DFT results

Within DFT (r2SCAN), the (100) surface of TiNi8 (I4/mmm) (7.4 Å film) is found to have a density of states within about 0.2 eV of the Fermi level of 0.991 states/eV per atom, a spin polarisation near the Fermi level of -62.04 % and a largest spin moment on one atom of 0.960 μB.

Co substituting for Rh in SrRhNiGa$_2$ (I$\bar{4}$m2, No. 119) (1 in 5) was studied in hybrid DFT (HSE06), where its substitution energy equals 2.10 eV.

A neutral Au vacancy in La$_2$Au$_3$Zn$_6$ (P31m, No. 157) (33-atom cell) was studied in HISS, where its density of states within about 0.4 eV of the Fermi level equals 0.465 states/eV per atom.

ordered Ba$_{0.5}$Sr$_{0.5}$PdPb$_3$ (Amm2, No. 38) was studied in rMS-RPBEl (remark: doubtful: it includes the strain energy of another functional's geometry), where its energy of mixing from SrPdPb3 and BaPdPb3 in the I4mm structure equals 0.205 meV/atom.

Sc6Zn4CdSi (Cmmm) was studied in MACE-MPA-0 (machine-learned potential), where its transverse speed of sound in a polycrystal equals 2.666 km/s and its elastic Debye temperature equals 331.1 K.

A neutral Cu interstitial in AgCuIn$_4$ (Cccm, No. 66) (36-atom cell) was studied in r2SCAN+SOC, where its density of states within about 0.4 eV of the Fermi level equals 0.329 states/eV per atom.

Within DFT (PBEsol), Ti₂CdCaBa₂Se₈ (Pm, No. 6) is found to have a mean distance from Cd to its 6 nearest neighbours of 2.976 Å and a mean distance from Ca to its 6 nearest neighbours of 2.999 Å.

Within DFT (PBEsol), a neutral Mg interstitial in Mg$_3$Y$_3$RhPd$_2$ (P31m, No. 157) (27-atom cell, from the pure elements) is found to have a formation energy of 2.76 eV.

A neutral N interstitial defect in ordered Zr$_{0.8}$Ti$_{0.2}$C (R$\bar{3}$m, No. 166) (30-atom cell, from the pure elements) was studied in DFT (PBEsol), where its formation energy equals 1.69 eV.

Within HISS, SmCo₂Ge₂ (#139) is found to have a net magnetic moment of 1.19 μB per atom.

The (0001) surface of In (P63/m) (9.8 Å film) was studied in DFT (PBEsol), where its calculated band gap equals 0.00 eV. When bulk In (I4/mmm) is measured, the band gap is 0 eV (a metal, no gap).

Te substituting for Se (site 1 of 3) in Nb2W2S5Se3 (Pm) (1 in 6) was studied in r2SCAN+D3(BJ)-ATM, where its substitution energy equals 0.91 eV.